- B₂AsSb in R3m, +1.5% uniaxial strain parallel to [0001]: HSE06@PBE calculated smallest direct gap 2.230 eV
- PtTiSi in F4̄3m, in the unit cell of HfPtSi: hybrid DFT (HSE06) calculated smallest direct gap 2.429 eV
- KYSe2 in R-3m, on the lattice of KYS2: PBE0@PBE calculated smallest direct gap 4.104 eV
- PtZrGe in F4̄3m: GW (G0W0 from PBEsol) calculated smallest direct gap 2.411 eV
- hexagonal diamond Si in P63/mmc, +1.5% biaxial strain in the (10-10) plane: B3LYP calculated smallest direct gap 2.254 eV; vs observed: unstrained Si (diamond, Fd-3m): smallest direct gap = 3.4 eV (approximate)
- half-Heusler titanium cobalt antimonide, +2.4% (001) biaxial strain: WC calculated smallest direct gap 1.651 eV
- zinc-blende SiGe, +0.5% (001) biaxial strain: DFT (LDA) calculated smallest direct gap 2.017 eV
- rock-salt cesium chloride: revTPSS calculated smallest direct gap 5.349 eV; vs observed: CsCl (Pm-3m): band gap = 8.3 eV
- ZnO in F-43m, at 8 GPa: GW (G0W0 from LDA) calculated smallest direct gap 2.314 eV; vs observed: ZnO (zinc blende, F-43m) at ambient pressure: band gap = 3.27 eV
- Cd₂CaAs₂ in P3̄m1, in the unit cell of CaZn₂As₂: DFT (PBEsol) calculated smallest direct gap 0.462 eV
- CaAl2Si2-type Cd₂BaAs₂: HSE06@PBE calculated smallest direct gap 0.947 eV; vs observed: band gap = 0.4 eV (CaAl2Si2-type trigonal, ceramic, four-probe electrical resistivity versus temperature)
- rock-salt magnesium oxide, (111) biaxial strain, ε∥ = -3.6%, ε⊥ = 0: hybrid DFT (HSE06) calculated smallest direct gap 7.112 eV; vs observed: unstrained MgO (Fm-3m): band gap = 7.8 eV